r2SCAN+rVV10 run on Hg1 Rb2 S2 (Pa-3) finished: cell volume per atom = 39.3 Å3/atom
r2SCAN+U run on lithium iron silicate (Li2FeSiO4) (P4/nmm) finished: cell volume per atom = 11.2 Å3/atom; vs measured: Li2FeSiO4 (Pmn21): volume 10.44 Å³/atom (diffraction)
r²SCAN run on Ba2 Ir1 Mg1 O6 (Fm-3m) finished: cell volume per atom = 13.2 Å3/atom
PBE run on Mg3 Nb2 O8 (R-3m) finished: cell volume per atom = 12.3 Å3/atom
HSEsol run on Ag1 Cs1 Se1 (P4/nmm) finished: cell volume per atom = 29.4 Å3/atom
r²SCAN run on Co7 Si4 Ti4 (P-43m) finished: cell volume per atom = 12.1 Å3/atom
r²SCAN run on B2 O7 Si2 (Cc) finished: cell volume per atom = 11.5 Å3/atom
r2SCAN+U run on LiCuFeF6 (P42nm) finished: cell volume per atom = 10.9 Å3/atom
HSEsol run on As2 Sr1 Zn2 (I4/mmm) finished: cell volume per atom = 21.3 Å3/atom
r2SCAN+U run on Co1 La4 O8 (Cmmm) finished: cell volume per atom = 13.8 Å3/atom
HSE06 run on Mn5 S3 Se2 (R3m) finished: cell volume per atom = 23.6 Å3/atom
r²SCAN run on Yb4As2O (I4/mmm) finished: cell volume per atom = 21.9 Å3/atom
PBE run on Pt2SCl2 (I-4m2), no spin finished: cell volume per atom = 24.2 Å3/atom
r2SCAN+rVV10 run on Cu3 Hf1 Li1 Te4 (P-43m) finished: cell volume per atom = 25.4 Å3/atom
r2SCAN+rVV10 run on Ge1 S1 Se1 Sn1 (P63mc) finished: cell volume per atom = 25.5 Å3/atom
PBE run on Heusler Fe2MnGe finished: cell volume per atom = 11.6 Å3/atom
r2SCAN+rVV10 run on Au2 K1 Rb1 Te2 (Pmma) finished: cell volume per atom = 34.2 Å3/atom
r²SCAN run on Heusler YCu2In (Fm-3m) finished: cell volume per atom = 17.9 Å3/atom; vs measured: volume 17.98 Å³/atom (diffraction)
r²SCAN run on Ca3 Ho4 O9 (C2/m) finished: cell volume per atom = 13.9 Å3/atom
r²SCAN run on Er4 F2 Ir2 Po2 Y3 (Imm2) finished: cell volume per atom = 23.6 Å3/atom
r²SCAN run on ZrTaC2 (R-3m) finished: cell volume per atom = 12.0 Å3/atom
r2SCAN+U run on V3O7 (P21/m) finished: cell volume per atom = 15.2 Å3/atom
r²SCAN run on F6 Pd1 Pt1 (R-3) finished: cell volume per atom = 13.1 Å3/atom; vs measured: volume 13.11 Å³/atom (diffraction)
PBE0 run on O3-NaScO2 (R-3m) finished: cell volume per atom = 11.7 Å3/atom; vs measured: volume 11.77 Å³/atom (diffraction)
PBE run on Os1 W2 (I4/mcm) finished: cell volume per atom = 16.4 Å3/atom
r²SCAN run on pyrochlore Pt2In2O7 finished: cell volume per atom = 11.3 Å3/atom
r²SCAN run on LaMgBi (I4/mmm) finished: cell volume per atom = 29.7 Å3/atom
PBE run on TlSe-type KInS2 (I4/mcm) finished: cell volume per atom = 26.8 Å3/atom; vs measured: KInS2 (C2/c): volume 27.91 Å³/atom (diffraction)
r2SCAN+U run on Fe2 Na3 O6 Tl1 (C2/m) finished: cell volume per atom = 11.6 Å3/atom
r²SCAN run on La2B3C5 (Amm2) finished: cell volume per atom = 11.4 Å3/atom
r²SCAN run on Fe3NiZnB4 (Imm2) finished: cell volume per atom = 8.7 Å3/atom
r²SCAN run on Pb2SnF6 (C2/c) finished: cell volume per atom = 18.2 Å3/atom